Calculated properties

PET-MAD-S 1.6 (machine-learned potential) run on Ta2PdRu5Si4 (I4/mmm, no. 139) finished: volume = 13.7 Å³ per atom
DFT-r2SCAN run on Pb4Cd2S3Se3 (C2/m) finished: volume = 25.9 Å³ per atom
DFT-HSE06 run on Zr2Pt2S2Te5Se (Cm, no. 8) finished: volume = 27.1 Å³ per atom
PET-OMAD-S (machine-learned potential) run on PbLaAgSeTe2 (Cmcm) finished: volume = 28.7 Å³ per atom
DFT-PBEsol run on MgHfPd (P4/nmm) finished: volume = 18.1 Å³ per atom
DFT-PBEsol run on Ti4Pt4In2BiSb (I-4, no. 82), +1.5% uniaxial deformation along [110] finished: volume = 19.9 Å³ per atom
DFT-r2SCAN run on B8 AlP, at 2 GPa finished: volume = 15.7 Å³ per atom
rVV10 run on O3-CoO2 finished: volume = 10.1 Å³ per atom; vs experimental value: CoO2 (Cm): volume 10.12 Å³/atom (diffraction)
DFT-PBEsol run on MnAs2 (Pnnm, no. 58) finished: volume = 15.3 Å³ per atom
DFT-r2SCAN run on NiSnSb (Pmn2_1, no. 31) finished: volume = 20.8 Å³ per atom
MACE-MPA-0 (machine-learned potential) run on CuIn (P6_3/mmc, no. 194), -3% uniaxial deformation along [1-100] finished: volume = 19.3 Å³ per atom
DFT-PBEsol run on RbGeSbBr6 (P312, no. 149), -1% uniaxial deformation along [0001] finished: volume = 37.3 Å³ per atom
DFT-r2SCAN run on half-Heusler ScAuSn, -3% uniaxial deformation along [001] finished: volume = 22.4 Å³ per atom; vs experimental value: unstrained ScAuSn (F-43m): volume 22.04 Å³/atom (diffraction)
PBEsol+D3 run on HgPbF6 (R-3) finished: volume = 15.1 Å³ per atom
vdW-DF2 run on ZnSiP2 (Cm, no. 8) finished: volume = 20.8 Å³ per atom
SevenNet-0 (machine-learned potential) run on Zr2N2Se (P63/mmc), at 4 GPa finished: volume = 15.3 Å³ per atom
DFT-r2SCAN run on ScZr4Mg (Cmmm) finished: volume = 23.4 Å³ per atom
r2SCAN-L run on TiNiPtAl (F-43m, no. 216) finished: volume = 14.0 Å³ per atom
DFT-HSE06 run on Yb2BiTe (R-3m, no. 166) finished: volume = 33.2 Å³ per atom
DFT-r2SCAN run on Mo3Au2 (I4/mmm) finished: volume = 16.4 Å³ per atom
Stillinger-Weber (force field) run on CdHgS2 (R3m, no. 160) finished: volume = 25.0 Å³ per atom
SG4 run on Ca3SeC3 (P-6m2), -0.75% uniaxial strain along [0001] finished: volume = 18.4 Å³ per atom
LAK run on NaRa2O6Br (Fm-3m, no. 225) finished: volume = 14.9 Å³ per atom
AM05 run on Au4Pb4BiSb3 (P-43m) finished: volume = 26.9 Å³ per atom